According to DFT (LDA), I substituting for Se (site 1 of 3) in a sheet of Sb2Se3 (5.56% I) (remark: doubtful) has an ionization potential of 4.62 eV. According to PBE0, a neutral P vacancy (site 2 of 5) in Al6P5As (P3m1) (48-atom cell) (remark: doubtful) has a net spin moment of the cell of 0.500 μB and a largest spin moment on one atom of 0.037 μB. At the MACE-MPA-0 (machine-learned potential) level, orthorhombic palladium disulfide (remark: doubtful: it includes the strain energy of another functional's geometry) shows an energy of formation of -0.25 eV per atom. As measured, it has a formation enthalpy of -78 kJ/mol, or -0.27 eV per atom (give or take 0.044, at 298 K). According to DFT-PBE, a Sb atom occupying a Se lattice site in bismuth oxyselenide (I4/mmm, No. 139) (site fraction 1/5) has a lattice constant a of 3.936 Å, a lattice constant c of 12.65 Å, a mean distance from the doped site to its 20 nearest neighbours of 3.619 Å and a change in volume per atom of 2.449 %. According to DFT (LDA), Al$_3$InAs$_4$ (P-43m, No. 215) has a theoretical band gap of 1.37 eV. According to DFT-PBEsol, Al3GaAs4 (P-43m) has a shear modulus (Hill average) of 39.87 GPa, a Young's modulus (Hill average) of 101.0 GPa, an energy of mixing from AlAs and GaAs in the F-43m structure of 2.380 meV/atom, a Poisson's ratio (Hill average) of 0.267, a Vickers hardness (empirical estimate) of 6.021 GPa and a longitudinal speed of sound in a polycrystal of 5.549 km/s. According to TPSS, a sheet of Bi2Te3 has an electron affinity of 4.45 eV. According to DFT-PBE, CuRh$_3$ (Pm-3m, No. 221) has an energy of formation of 0.10 eV per atom. According to DFT-PBEsol, the (100) face of CoNi$_2$ (C2/m, No. 12) (12.0 Å thick film) has a theoretical band gap of 0.00 eV. At the DFT-PBEsol level, a Mg atom occupying a Ca lattice site in perovskite CaNiH$_3$ (site fraction 1/8) (remark: doubtful) shows a density of states within about 0.4 eV of the Fermi level of 0.175 states/eV per atom. At the DFT (r2SCAN) level, CoNiSi$_4$ (P-1, No. 2) shows a density of states within about 0.4 eV of the Fermi level of 0.168 states/eV per atom. According to r²SCAN+D3(BJ), a sheet of AgP2BiSe6 (R-3) (2 layers) has an ionization potential of 5.73 eV. At the PBE0 level, a neutral N monovacancy (5-fold site) in NaSi$_2$N$_3$ (Cm, No. 8) (36-atom supercell) shows a theoretical gap between filled and empty levels of 2.426 eV, a net spin moment of the cell of 1 μB and a largest spin moment on one atom of 0.186 μB. At the DFT (LDA) level, a (11-20)-cut slab of aluminium diboride (ca. 8 Å thick) shows a work function of 5.06 eV. According to rev-vdW-DF2, the (010) face of HfMo (Cmmm, No. 65) (14.7 Å thick film) (remark: doubtful: it includes the strain energy of another functional's geometry) has a surface energy of 1.88 J/m². According to PBE+D3(BJ), the (10-10) face of wurtzite cadmium(II) selenide (3.8 Å thick film) has an ionization potential of 5.53 eV. In experiments on CdSe (P63mc), the ionisation energy is 6.62 eV (photoemission). According to PET-OMAD-S (machine-learned potential), a Zn atom occupying an Al lattice site in In$_3$AlN$_4$ (Pm, No. 6) (site fraction 1/4) has a substitution energy of 3.37 eV. At the DFT (LDA) level, argutite (germanium(IV) oxide) shows a theoretical smallest direct gap of 1.579 eV. In experiments on it, the band gap is 4.68 eV (rutile). According to DFT-PBEsol, a (110) film of BN (about 8 Å thick, with Ga for the outermost B) has a density of states within about 0.2 eV of the Fermi level of 0.198 states/eV per atom. At the DFT (r2SCAN) level, a N atom occupying an O lattice site (4-fold site) in SnSiO$_4$ (Cmmm, No. 65) (3.12% N doping) shows a net spin moment of the cell of 1 μB and a largest spin moment on one atom of 0.665 μB. At the PBE+D3(BJ) level, trigonal elemental selenium (P3$_2$21, No. 154) shows a lattice constant a of 4.040 Å and a lattice constant c of 5.135 Å. In the lab, it shows a = 4.364, c = 4.959 Å (trigonal A8, 298 K). At the DFT (LDA) level, HfNbMo$_2$Co$_4$Si$_4$ (Pm, No. 6) shows an energy of mixing from NbMoCo2Si2 and HfMoCo2Si2 in the Pmn21 structure of -0.843 meV/atom. At the DFT-PBEsol level, a neutral S interstitial in KCrP2S7 (C2) (33-atom cell) shows a net spin moment of the cell of 9 μB and a largest spin moment on one atom of 2.771 μB. At the DFT-PBEsol level, a neutral Na vacancy in NaAlI4 (Pnma) (24-atom cell) (remark: doubtful: the moment doesn't fit the electron count, so bands are partly filled on this k-mesh) shows a net spin moment of the cell of 0.732 μB and a largest spin moment on one atom of 0.087 μB. According to DFT (LDA), the (10-10) face of wurtzite SiGe (d$_{slab}$ = 13.6 Å, hydrogen termination) has an ionization potential of 4.40 eV. At the hybrid DFT (HSE06) level, a two-dimensional (2D) nanosheet of Bi$_2$Sb$_2$SeS$_2$Te$_3$ shows a theoretical band gap of 1.00 eV. At the PBEsol0 level, hafnium zirconate (I-4m2, No. 119) shows a theoretical widest gap near the Fermi level of 6.427 eV and a theoretical gap between filled and empty levels of 6.427 eV. According to DFT-PBE, a Cd atom occupying a Mg lattice site in MgIn (Cmmm, No. 65) (in-plane biaxial strain of -2%, (110) orientation (pseudocubic {100}), 1-in-16 substitution) has a density of states within about 0.4 eV of the Fermi level of 0.410 states/eV per atom. At the BLYP level, the (110) surface of AlN (Fm-3m) (21.5 Å film) shows a theoretical band gap of 1.41 eV. Experiment gives bulk AlN (adamantine, P63mc) a band gap of 6.2 eV (300 K). At the DFT-PBEsol level, a neutral Te-on-Se antisite in a sheet of Sb2SeTe2 (35-atom cell) (remark: doubtful) shows an ionization potential of 5.35 eV. According to DFT (r2SCAN), a two-dimensional (2D) nanosheet of ZrSnSe$_4$ (P2/m, No. 10) (thickness of 3 layers) has a density of states within about 0.2 eV of the Fermi level of 0.173 states/eV per atom. At the r²SCAN+D3(BJ) level, the (111) face of fluorite-type Al$_2$Cu (16.5 Å thick film) (remark: doubtful: it includes the strain energy of another functional's geometry) shows a surface energy of 1.66 J/m².